Simulation summary

HSE06+D3 gives tetragonal EuPd2Si2 in I4/mmm, No. 139 a volume per atom of 17.1 Å³/atom.
vdW-DF-cx predicts that monoclinic mercury(I) sulfate in P2/c, No. 13 has a computed lowest direct bandgap of 2.81 eV.
HSE06 predicts that α-tungsten monoboride in I41/amd, No. 141 has an elastic modulus C33 of 639 GPa, an elastic modulus C44 of 252 GPa and an elastic modulus C66 of 280 GPa.
B3LYP predicts that indium(III) phosphide has an ε(0) of 13.1. When InP (F-43m) is measured, the static permittivity is 12.4 (cubic).
revTPSS gives rhombohedral chromic sulfate in R-3, No. 148 a volume per atom of 12.7 Å³/atom. When it is measured, the volume is 12.30 Å³/atom (diffraction).
r²SCAN+rVV10 predicts that zinc blende ZnS in F-43m, No. 216 has a formation energy from the elements of -0.97 eV per atom. Measurements on it find a formation enthalpy of -203 kJ/mol (β).
r²SCAN+rVV10 gives CsCl-type HfCo a volume per atom of 15.7 Å³/atom. When HfCo (Pm-3m) is measured, the volume is 15.84 Å³/atom (diffraction).
revPBE+D3 predicts that antifluorite lithium selenide has a computed VBM–CBM gap of 2.97 eV.
HSE06 predicts that CaGa2O4 in Pna21 has an ε(0) of 11.0. In experiments on CaGa2O4 (phase not stated), the static permittivity is 10.6 (ceramic, at microwave frequency, sintered at 1275 C).
HSEsol predicts that trigonal rubidium hexafluorozirconate in P-3m1, No. 164 has a computed VBM–CBM gap of 9.28 eV.
MS2 predicts that fluorite-type AuGa2 has an elastic modulus C33 of 107 GPa, an elastic modulus C44 of 26.6 GPa and an elastic modulus C66 of 26.6 GPa.
optB88-vdW predicts that triclinic CsCuS6 in P-1, No. 2 has a formation energy from the elements of -0.40 eV per atom.
vdW-DF2 gives MAX-phase V2GeC (remark: the same as without the splitting, since it is a metal in vdW-DF2) a frequency of the highest optical mode at Γ with LO–TO splitting of 606 cm-1.
PBE+D3 predicts that orthorhombic CeRhAs in Pnma, No. 62 has a compression modulus of 115 GPa. Experiment gives it a bulk modulus of 70 GPa (250 K, synchrotron powder XRD in a diamond anvil cell to 2.5 GPa).
revPBE+D3 predicts that NdPO4 in P21/c has an electronic dielectric constant of 3.51.
r²SCAN+D3 predicts that zircon-type thulium orthophosphate has a volume per atom of 11.4 Å³/atom. In experiments on TmPO4 (I41/amd), the volume is 11.62 Å³/atom (diffraction).
AM05 predicts that hexagonal titanium silicocarbide in P63/mmc, No. 194 has a longitudinal elastic wave velocity of 9.30 km/s, a speed of sound (shear) of 5.72 km/s and a θ_D of 827 K. Experiment gives it a longitudinal speed of sound of 9.185 km/s (polycrystal, resonant ultrasound spectroscopy), a transverse speed of sound of 5570 m/s (312 MAX phase) and a Debye temperature of 813 K (polycrystal, from elastic constants, resonant ultrasound spectroscopy).
MS2 gives ferberite (FeWO4) in P2/c a volume per atom of 10.0 Å³/atom. In the lab, FeWO4 (P2/c) shows a volume of 11.13 Å³/atom (diffraction).
PBE0 predicts that SrBi2Nb2O9 in Cmc21 has a formation energy from the elements of -2.34 eV per atom.
revTPSS gives orthorhombic manganese sesquioxide in Pbca, No. 61 (remark: in its own antiferromagnetic order) a net magnetization of 0.00 Bohr magnetons per atom.
PBE predicts that LiAlSi2O6 in C2/c has an a of 9.633 angstrom, a lattice parameter b of 8.473 angstrom, a length of lattice vector c of 5.274 angstrom and a β of 110.70 deg. As measured, LiAlSi2O6 (C2/c) has a = 9.466, b = 8.394, c = 5.22 Å (295 K, synchrotron powder XRD, on the paper's own axes).
BEEF-vdW predicts that NaCl-type thulium arsenide has an a of 5.756 angstrom. Experiment gives TmAs (Fm-3m) a = 5.711 Å (NaCl type).
r²SCAN0 gives Sn2Ta2O7 in Fd-3m a computed VBM–CBM gap of 3.18 eV.
vdW-DF2 predicts that orthorhombic Cr3B4 in Immm, No. 71 has a volume per atom of 8.3 Å³/atom. As measured, it has a volume of 8.20 Å³/atom (diffraction).
B3LYP predicts that α-cesium chloride has a formation energy from the elements of -2.11 eV per atom. In the lab, CsCl (Pm-3m) shows a formation enthalpy of -443.04 kJ/mol (298 K).
rVV10 gives cubic cerium hexaboride in Pm-3m, No. 221 an a of 4.122 angstrom. Experiment gives it a = 4.138 Å (cubic).
B3LYP predicts that cubic GdIn3 in Pm-3m, No. 221 has a m_spin(Gd) of 7.18 μB.
PBE+D3 gives spinel ZFO in Fd-3m, No. 227 (remark: without LO-TO splitting) an ω_max(Γ) of 603 cm-1. When it is measured, the highest zone-centre phonon is 647 cm⁻¹ (spinel, 300 K, Raman spectroscopy).
revPBE+D3 predicts that cadmium telluride has a computed VBM–CBM gap of 0.88 eV. Measurements on it find a band gap of 1.5 eV (zinc blende).
optB88-vdW gives MnIrSn in F-43m a formation energy from the elements of -0.12 eV per atom.
rev-vdW-DF2 predicts that cubic Ni2MnIn in Fm-3m, No. 225 has an a of 6.013 angstrom. Experimentally, it has a = 6.071 Å (X-ray diffraction).
MS2 gives cubic Fe3Al2Si3O12 in Ia-3d, No. 230 a formation energy from the elements of -2.37 eV per atom. When Fe3Al2Si3O12 (Ia-3d) is measured, the formation enthalpy is -5249.8 kJ/mol (almandine, 298 K, calorimetry).